First-principles data

Crystal	Space group	System	Functional	Remark	Result	measured
cubic Ba₂HgTaO₆	No. 225	-	r2SCAN+rVV10	-	magnetization M 0.00 Bohr magnetons per atom	-
(11-23) rhombohedral TlPbZrTaO₆ surface	No. 160	-	r²SCAN	-	γ_surf 0.97 J/m2	-
AlHf6N4	R-3m	-	PBEsol	-	bulk modulus B 200 GPa	-
MoO3	R3c	-	r²SCAN	-	enthalpy of formation -2.06 eV atom⁻¹	MoO3 (orthorhombic MoO3 type, Pnma): formation enthalpy = -180.3 kcal/mol (298 K)
monoclinic PHF₄	No. 14	-	r2SCAN+rVV10	-	magnetization M 0.00 Bohr magnetons per atom	-
TcO3	Pm-3m	-	r²SCAN	-	computed VBM–CBM gap 0.00 eV	-
hexagonal MnCN₂	No. 194	temperature: 300	r²SCAN	-	proportion of heat-carrying phonon scattering due to four-phonon interactions in an r2SCAN BTE calculation at 300 K 19.0 %; κ-weighted median phonon MFP (r2SCAN, BTE, 300 K) 13.4 nm	-
Cu24MgAl7S32	Cm	-	r²SCAN	-	V/N 18.0 Å³ per atom	-
rhombohedral Li₇MgTe₂	No. 160	-	r2SCAN+rVV10	-	magnetization M 0.00 Bohr magnetons per atom	-
Pt2Si	P-62m	(21-31) surface	r²SCAN	-	γ_surf 1.54 J/m2	-
half-Heusler HfNiSi	-	-	r²SCAN	-	V/N 15.9 Å³ per atom	-
orthorhombic ZnGeN2	Pna21	-	HSE06	-	computed minimum direct energy gap 3.25 eV	band gap = 3.3 eV (approximate value)
(11-22) trigonal Be₁₃SnTe₁₄ surface	No. 156	-	r2SCAN+rVV10	perhaps lowered by a distortion	γ_surf 0.58 J/m2	-
orthorhombic GaAlTeO₆	No. 65	-	Boltzmann equation in r2SCAN	-	relative coherence contribution to the lattice thermal conductivity at 300 K (BTE, r2SCAN) 1.65 %; highest-to-lowest directional ratio of lattice thermal conductivity κl at 300 K obtained by solving the BTE with r2SCAN force constants 1.16; r2SCAN BTE phonon thermal conductivity κph in the direction of poorest heat conduction at 300 K 23.19 W/(m K); mean relative spectral width of the phonon modes at 300 K from Boltzmann transport theory at the r²SCAN level 0.84 %; r2SCAN direction-averaged lattice thermal conductivity κL at 300 K 25.2 W/(m K)	-
Na3As-type Li₃P	-	-	r2SCAN+rVV10, Reuss's bound at 300 K	-	BR (300 K, r2SCAN) 38.1 GPa	bulk modulus = 30 GPa (hexagonal Na3As-type, powder, 300 K, XRD pressure-volume data)
ZrTa2O7	I-4m2	-	r²SCAN	-	enthalpy of formation -3.27 eV atom⁻¹	-